DFT-r2SCAN predicts that Sr₄TaO₆ (space group I4/mcm) has a contrast of the reflectance between polarisations at 633 nm of 2 points, a mean ε2 of the transitions between bands from 800 to 2500 nm of 4.2, a mean absorption of a small sphere in water from 700 to 1350 nm of 28.8 μm² per μm³ and a mean absorption of a small sphere in water from 400 to 700 nm of 2.0 μm² per μm³.

G₀W₀@r2SCAN gives MnFe2TiO6 (space group R3) (start: r²SCAN) a band gap by G0W0 from r2SCAN of 1.50 eV, a least direct gap within one spin by G0W0 from r2SCAN of 1.54 eV, a splitting of the conduction edge between the spins by G0W0 from r2SCAN of 1.15 eV and a splitting of the valence edge between the spins by G0W0 from r2SCAN of 0.92 eV.

r2SCAN+U predicts that Bi₂FeInO₆ (space group R3) has a density of 8.39 g/cm³.

DFT-r2SCAN predicts that a (100)-oriented surface of Ir₂Pt₃P₁₀ (space group P2₁/c) (remark: may be polar) has a surface energy of 1.4 J/m².

DFT-r2SCAN gives Fe₄CoAlSi₄ (space group P4mm) a shear modulus of 139 GPa and a Young's modulus of 353 GPa.

DFT-HSE06 gives wurtzite BAs (space group P63mc) a computed least direct gap of 3.00 eV, a density of 5.25 g/cm³ and an energy above competing phases of 24 meV/atom. In the lab, BAs (F-43m) shows a density of 5.22 g/cm³. In the lab, BAs (zinc blende, F-43m) shows a smallest direct gap of 4.12 eV (300 K, spectroscopic ellipsometry).

r2SCAN with the gap of HSE06, with independent particles gives Pd₅Au₂O₈ (space group P1̄) a film's extinction coefficient k at 193 nm of 1.41 and a film's refractive index n at 193 nm of 2.37.

r2SCAN+U gives Cu₂MgTiO₄ (space group P2/m) an energy of formation of -2.2 eV per atom.

the Bethe-Salpeter equation (on r2SCAN's bands) predicts that SbAs₉Cl₂₆ (space group P1) has a binding energy of the lowest singlet exciton by the Bethe-Salpeter equation of 1.345 eV, a separation of the lowest singlet from the first that isn't dark of 419 meV and a height of the lowest singlet exciton above the lowest triplet of 1365.5 meV.

DFT-r2SCAN predicts that yttrium oxyfluoride (space group P2/c) has a density of 5.10 g/cm³, an energy above competing phases of 33 meV/atom and a cohesive energy of 6.77 eV/atom. As measured, YOF (rhombohedral, R-3m) has a density of 5.23 g/cm³ (powder, X-ray density, X-ray diffraction).

PBE0 predicts that NaScTi₂O₆ (space group P2₁/m) has a net moment of 0.0 μB per atom.

DFT-HSE06 predicts that 4H-zinc sulfide (temperature: 300) has a lattice thermal conductivity in its best direction at 300 K by the Boltzmann equation in HSE06 of 30.61 W/(m K), a mean lattice thermal conductivity with one isotope of each element at 300 K by the Boltzmann equation in HSE06 of 32.48 W/(m K), a share of the heat-carrying phonons' scattering that is by four-phonon collisions at 300 K by the Boltzmann equation in HSE06 of 17.0 %, a free path beyond which half of the heat is carried at 300 K by the Boltzmann equation in HSE06 of 338.0 nm, a lattice thermal conductivity along a at 300 K by the Boltzmann equation in HSE06 of 30.61 W/(m K) and a lattice thermal conductivity along b at 300 K by the Boltzmann equation in HSE06 of 30.61 W/(m K). As measured, ZnS (wurtzite, P63mc) has a thermal conductivity of 27 W/(m K) (in the basal plane).